Compound  Symmetry  Case  experimental value  Functional  Remark  Result
cubic TbNiSb  F-43m, #216  -  volume = 21.11 Å³/atom (diffraction)  DFT-LDA  -  volume 20 Å^3/atom
orthorhombic YSc3InN5  Cmmm, #65  -  -  GGA-PBEsol  doubtful: the gap is so narrow that the bands may be inverted  electron band mass 0.28 m₀
cubic Sr2HfGeO6  Fm-3m, #225  at the lattice parameters of Sr2HfSnO6  -  r²SCAN  -  average nearest-neighbor distance 2.167 Å; average distance from the Ge site to its 6 nearest neighbors 1.966 Å
monoclinic SnZnO2  Cm, #8  -  -  PBE+D3  -  calculated minimum direct energy gap 1.203 eV
hexagonal manganese antimonide  P63/mmc, #194  -  saturation moment per atom = 1.75 μB  GGA-PBE  -  net magnetization 1.4 μB/atom
Li2AuAgSn2  P-6m2  -  -  PET-OMAD-S (machine-learned potential)  -  second-order elastic constant C44 8.71 GPa
Mn3SnC  Pm-3m  -  -  RPBE  doubtful: it includes the strain energy of another functional's geometry  formation energy from the elements 0.0 eV atom⁻¹
orthorhombic silica  Ima2, #46  under biaxial strain of +1.5% in the (001) plane  -  PET-OMat-S (machine-learned potential)  -  strain energy 3.219 meV per atom; mean in-plane stress σ∥ (positive = tensile) 1.828 GPa
tetragonal ordered PbZr0.5Ti0.5O3  P4/mmm, #123  pressure: 5 GPa  -  PET-OMat-S (machine-learned potential)  -  volume 13 Å^3/atom
α-lithium aluminate  -  pressure: 3 GPa  -  r2SCAN+D3(BJ)  -  hole effective mass mh* harmonically averaged over directions 1.715 m₀
orthorhombic In2GaP2As  Imm2, #44  under biaxial strain of +1.5% in the (001) plane  -  GW (G₀W₀@PBE)  -  calculated minimum direct energy gap 0.661 eV
K2NiF4-type strontium orthotitanate  -  -  band gap = 3.52 eV (powder, 295 K, diffuse reflectance)  GW (G₀W₀@PBE)  -  calculated Eg 3.8 eV
CuPt-ordered Ga0.5Al0.5As  -  +3% strain along the [0001] axis, no transverse cell relaxation  -  CHGNet 0.3.0 (machine-learned potential)  -  lowest q = 0 optical phonon frequency ν_opt (minus sign if imaginary) 34.35 cm⁻¹
cubic ordered Hf0.5Zr0.5Nb2  F-43m, #216  -  -  PET-OMat-S (machine-learned potential)  without LO-TO splitting  top zone-centre optical mode 286 cm⁻¹
Mo3Se5S  -  2D form, both in-plane lattice constants changed by +0.75%  -  PW91  -  strain energy 1.329 meV per atom; mean in-plane stress (σxx + σyy)/2 (negative in compression) 0.997 N/m
cubic rubidium cadmium fluoride  Pm-3m, #221  under biaxial strain of -2.25% in the (110) plane  -  GGA-PBE  without LO-TO splitting  top zone-centre optical mode 443 cm⁻¹